When Na6CdBr8 (Fm-3m) is calculated with DFT-PBEsol, the VRH Poisson's ratio is 0.260, the longitudinal sound speed in the polycrystalline material is 2.975 km/s, the transverse sound velocity vt of the polycrystalline aggregate is 1.694 km/s and the Debye temperature derived from elastic moduli is 185.6 K.
When C (Fd-3m) is calculated with optB88-vdW, the VRH Poisson's ratio is 0.071, the empirical-model Hv is 76.16 GPa, the longitudinal sound speed in the polycrystalline material is 17.91 km/s, the transverse sound velocity vt of the polycrystalline aggregate is 12.16 km/s and the Debye temperature derived from elastic moduli is 2192 K. In the lab, C (Fd-3m) shows a Poisson's ratio of 0.07 (diamond, CVD), a Vickers hardness of 10000 kgf/mm² (diamond), a longitudinal speed of sound of 18000 m/s, or 18 km/s (diamond), a transverse speed of sound of 12.3 km/s (diamond, derived from measured elastic constants) and a Debye temperature of 1860 K (diamond, approximate value).
We ran PBE+rVV10L on rocksalt InN and found that its VRH Poisson's ratio is 0.251, its longitudinal sound speed in the polycrystalline material is 5.995 km/s, its transverse sound velocity vt of the polycrystalline aggregate is 3.458 km/s and its Debye temperature derived from elastic moduli is 487.3 K. Experimentally, InN (P63mc) has a Debye temperature of 660 K (298 K).
When GaAlO3 (Pm-3m) is calculated with DFT-PBEsol, the VRH Poisson's ratio is 0.327, the longitudinal sound speed in the polycrystalline material is 7.487 km/s, the transverse sound velocity vt of the polycrystalline aggregate is 3.795 km/s and the Debye temperature derived from elastic moduli is 595.5 K.
We ran r²SCAN+D3(BJ) on AlSb (F-43m) (on the lattice of GaSb) and found that its VRH Poisson's ratio is 0.281, its longitudinal sound speed in the polycrystalline material is 4.986 km/s, its transverse sound velocity vt of the polycrystalline aggregate is 2.749 km/s and its Debye temperature derived from elastic moduli is 298.9 K. Experimentally, unstrained AlSb (F-43m) has a Poisson's ratio of 0.268 (isotropic average of measured elastic constants), a longitudinal speed of sound of 4.85 km/s (298 K), a transverse speed of sound of 2.84 km/s and a Debye temperature of 292 K (referred to 0 K).
We ran PBE+U on ordered Sn0.5Si0.5O2 (F-43m) and found that its VRH Poisson's ratio is 0.403, its longitudinal sound speed in the polycrystalline material is 7.230 km/s, its transverse sound velocity vt of the polycrystalline aggregate is 2.921 km/s and its Debye temperature derived from elastic moduli is 347.4 K.
We ran rVV10 on cubic PbHfO3 (Pm-3m) and found that its VRH Poisson's ratio is 0.277, its longitudinal sound speed in the polycrystalline material is 5.353 km/s, its transverse sound velocity vt of the polycrystalline aggregate is 2.972 km/s and its Debye temperature derived from elastic moduli is 404.7 K.
We ran DFT (r2SCAN) on CsI (Fm-3m) and found that its VRH Poisson's ratio is 0.301. As measured, CsI (CsCl structure, Pm-3m) has a Poisson's ratio of 0.268 (polycrystal, 298 K, Voigt-Reuss-Hill average of single-crystal constants, from single-crystal elastic constants).
When vacancy-ordered double perovskite Cs2WCl6 (Fm-3m) is calculated with DFT-PBE, the VRH Poisson's ratio is 0.285, the longitudinal sound speed in the polycrystalline material is 2.034 km/s, the transverse sound velocity vt of the polycrystalline aggregate is 1.116 km/s and the Debye temperature derived from elastic moduli is 115.9 K.
When rock-salt VN (Fm-3m) is calculated with DFT-PBE, the VRH Poisson's ratio is 0.287, the longitudinal sound speed in the polycrystalline material is 9.251 km/s, the transverse sound velocity vt of the polycrystalline aggregate is 5.058 km/s and the Debye temperature derived from elastic moduli is 813.3 K. Experiment gives it a Debye temperature of 420 K (calorimetric). Experiment gives VN (Fm-3m) a Poisson's ratio of 0.256 (film, VRH average of measured elastic constants).
We ran DFT-PBE on cubic CsMnF3 (remark: not the ground state) and found that its VRH Poisson's ratio is 0.301, its longitudinal sound speed in the polycrystalline material is 4.449 km/s, its transverse sound velocity vt of the polycrystalline aggregate is 2.372 km/s and its Debye temperature derived from elastic moduli is 307.7 K.
We ran DFT-PBE on BaSe (Fm-3m) (lattice parameters set to BaS values) and found that its VRH Poisson's ratio is 0.306, its longitudinal sound speed in the polycrystalline material is 4.061 km/s, its transverse sound velocity vt of the polycrystalline aggregate is 2.146 km/s and its Debye temperature derived from elastic moduli is 222.3 K.
We ran PBE+D3 on zinc-blende GaAs (F-43m) and found that its VRH Poisson's ratio is 0.238, its empirical-model Hv is 6.221 GPa, its longitudinal sound speed in the polycrystalline material is 4.815 km/s, its transverse sound velocity vt of the polycrystalline aggregate is 2.823 km/s and its Debye temperature derived from elastic moduli is 326.6 K. When GaAs (F-43m) is measured, the Poisson's ratio is 0.24, the Knoop hardness is 750 kgf/mm² (50 g load), the longitudinal speed of sound is 5.24 km/s, the transverse speed of sound is 3.35 km/s (300 K) and the Debye temperature is 345 K (cubic, 300 K).
When Heusler VFe2Al is calculated with DFT-PBEsol, the VRH Poisson's ratio is 0.245, the longitudinal sound speed in the polycrystalline material is 7.880 km/s, the transverse sound velocity vt of the polycrystalline aggregate is 4.580 km/s and the Debye temperature derived from elastic moduli is 676.0 K.
When NbRu2Al (Fm-3m) is calculated with DFT (r2SCAN), the VRH Poisson's ratio is 0.271, the longitudinal sound speed in the polycrystalline material is 6.815 km/s, the transverse sound velocity vt of the polycrystalline aggregate is 3.818 km/s and the Debye temperature derived from elastic moduli is 517.5 K.
We ran WC on RbMgF3 (Pm-3m) (on the lattice of KMgF3) and found that its VRH Poisson's ratio is 0.249, its longitudinal sound speed in the polycrystalline material is 6.059 km/s, its transverse sound velocity vt of the polycrystalline aggregate is 3.502 km/s and its Debye temperature derived from elastic moduli is 495.0 K.